monoclinic YScB2N4 (Cm)
functional: SevenNet-0 (machine-learned potential)
remark: without LO-TO splitting
highest zone-center phonon: 1139 cm-1

NiAu (R-3m)
functional: DFT (PBE)
magnetic moment: 0.18 μB/atom

orthorhombic Cs2MnSe2 (Ibam)
functional: DFT (PBEsol)
largest spin moment on one atom: 4.187 μB

rhombohedral Sc2TaNbSe6 (R3), +1% biaxial strain in the (0001) plane
functional: SevenNet-0 (machine-learned potential)
volume: 23.2 Å³/atom

triclinic Cu2ScAlO4 (P-1), on the lattice of Cu2InAlO4
functional: DFT (PBE)
mean distance to the nearest neighbour: 1.925 Å
mean distance from the Sc site to its 6 nearest neighbours: 2.144 Å

WSe2 (tungsten diselenide), freestanding sheet
functional: DFT (PBEsol)
mean distance to the nearest neighbour: 2.544 Å
height between the outermost atoms: 3.462 Å
lattice constant a: 3.228 Å
mean distance from the W site to its 6 nearest neighbours: 2.544 Å

orthorhombic MgSiAs2 (magnesium silicon arsenide) (Pna21)
functional: HSE06@PBE
calculated smallest direct gap: 2.266 eV
experiment: MgSiAs2 (I-42d): band gap = 1.83 eV

monoclinic Ga3Al5N3As5 (Cm), +0.5% biaxial strain in the (100) plane
functional: DFT (PBEsol)
lattice constant a: 23.28 Å
lattice constant b: 3.830 Å
lattice constant c: 6.668 Å
density: 4.251 g/cm³
mean distance to the nearest neighbour: 2.148 Å
shortest distance from Ga to its first shell of neighbours: 1.938 Å

rhombohedral InF3 (indium fluoride) (R-3c)
functional: DFT (r2SCAN)
volume: 14.6 Å³/atom
experiment: volume = 15.19 Å³/atom (diffraction)

ScInO3 (P63/mmc)
functional: DFT (PBE)
calculated smallest direct gap: 2.130 eV

orthorhombic Ni3Au (Imm2), +1% biaxial strain in the (010) plane
functional: EAM (force field)
energy relative to the unstrained cell: 1.919 meV/atom
mean in-plane stress, positive in tension: 2.361 GPa

monoclinic In5ScN6 (Cm)
functional: DFT (PBE)
hole mass (harmonic mean over directions): 0.228 m_e

rock-salt yttrium bismuthide
functional: PBE+SOC
volume: 31.6 Å³/atom

hexagonal Ag3Cu3Ga2 (P-6m2)
functional: rev-vdW-DF2
remark: doubtful: it includes the strain energy of another functional's geometry
formation energy: 0.02 eV/atom

tetragonal Au2Cu2InBi (I4mm)
functional: revTPSS
density of states within about 0.2 eV of the Fermi level: 0.341 states/eV per atom

trigonal ZnS (zinc sulphide) (P3m1), -2.4% biaxial strain in the (0001) plane
functional: DFT (r2SCAN)
volume: 18.9 Å³/atom
experiment: unstrained ZnS (8-layer polytype, P63mc): volume = 19.71 Å³/atom (diffraction)